{"formula": "orthorhombic Cd₅Se₃Te₂", "sg": "Imm2", "case": "+1.6% (010) biaxial strain", "xc": "PBEsol+D3(BJ)", "calculated band gap [eV]": 0.34, "lab value": "CdSe0.6Te0.4 (hexagonal, P63mc): band gap = 1.55 eV (film, optical absorption)"}
{"formula": "tetragonal Y₂RuZn", "sg": "P4/mmm", "xc": "DFT-HSE06", "calculated band gap [eV]": 0.00}
{"formula": "2H-TaSe₂", "case": "[11̄00]–[0001] shear strain: +1.12%", "xc": "HSE06+D3(BJ)", "calculated band gap [eV]": 0.00, "lab value": "unstrained TaSe2 (P63/mmc): band gap = 0 eV (a metal, no gap)"}
{"formula": "orthorhombic Ir₅Al₃", "sg": "Cmmm", "xc": "DFT-HSE06", "calculated band gap [eV]": 0.00}
{"formula": "tetragonal MgRuAs", "sg": "P4/nmm", "xc": "DFT (LDA)", "calculated band gap [eV]": 0.00}
{"formula": "monoclinic CsKLi₂ZrS₄", "sg": "P2", "xc": "DD-RSH-CAM", "calculated band gap [eV]": 5.21}
{"formula": "tetragonal MnWV₄", "sg": "I4̄m2", "xc": "DFT-r2SCAN", "calculated band gap [eV]": 0.00}
{"formula": "cubic LaInF₆", "sg": "Fm3̄m", "xc": "DD-r2SCANH", "calculated band gap [eV]": 11.79}
{"formula": "trigonal C₃Ge₂Si", "sg": "P3m1", "xc": "HISS", "calculated band gap [eV]": 2.72}
{"formula": "monoclinic Mg₂C₃", "sg": "C2/m", "case": "[001] axis strained uniaxially by +2.4%", "xc": "DD-RSH-CAM", "calculated band gap [eV]": 2.41}
{"formula": "monoclinic ZrTiSe₄", "sg": "C2/m", "xc": "r2SCAN-L", "remark": "doubtful: the gap is so narrow that the bands may be crossed or inverted", "calculated band gap [eV]": 0.05}
{"formula": "triclinic Sr₂IrBiO₆", "sg": "P1̄", "case": "cell parameters taken from Ba₂IrBiO₆", "xc": "DFT-HSE06", "remark": "doubtful", "calculated band gap [eV]": 0.92}
{"formula": "monoclinic Zn₂Sn₂As₃Sb", "sg": "C2", "case": "-2.4% (001) biaxial strain", "xc": "HISS", "calculated band gap [eV]": 0.94}
{"formula": "tetragonal RbIn₄I₅", "sg": "I4/m", "xc": "DFT-PBEsol", "calculated band gap [eV]": 1.45}
{"formula": "orthorhombic RbO₂Cl", "sg": "Cmcm", "case": "-0.5% (001) biaxial strain", "xc": "DFT-HSE06", "calculated band gap [eV]": 4.17}
{"formula": "cubic Ba₂SrMoO₆", "sg": "Fm3̄m", "xc": "DFT-HSE06", "calculated band gap [eV]": 3.53}
{"formula": "orthorhombic VCr₃B₂", "sg": "Fmm2", "case": "[001] axis strained uniaxially by -0.8%", "xc": "r2SCAN+rVV10", "calculated band gap [eV]": 0.00}
{"formula": "tilasite (CaMgAsO₄F)", "xc": "DFT-HSE06", "calculated band gap [eV]": 6.33}
{"formula": "cubic TaRuAs", "sg": "F4̄3m", "xc": "DFT (LDA)", "calculated band gap [eV]": 0.54}
{"formula": "tetragonal VNi₂Zn", "sg": "P4/mmm", "case": "cell parameters taken from VRu₂Zn", "xc": "DFT-HSE06", "calculated band gap [eV]": 0.00}
{"formula": "VSi2", "sg": "Fddd", "case": "-1.5% biaxial strain in the (100) plane, other dimensions held", "xc": "AM05", "calculated band gap [eV]": 0.00, "lab value": "unstrained VSi2 (P6222): band gap = 0 eV (a metal, no gap)"}
{"formula": "monoclinic Ba₅SrS₂Se₄", "sg": "C2/m", "xc": "DFT-HSE06", "calculated band gap [eV]": 2.88}
{"formula": "tetragonal Sc₃ZrSn₂", "sg": "P4̄m2", "xc": "DFT-HSE06", "calculated band gap [eV]": 0.00}
{"formula": "tetragonal Cd₂ZnSe₃", "sg": "I4̄m2", "case": "3 GPa", "xc": "r2SCAN0", "calculated band gap [eV]": 2.75, "lab value": "Cd2ZnSe3 (alloy, P63mc) at ambient pressure: band gap = 1.99 eV (295 K, photoluminescence)"}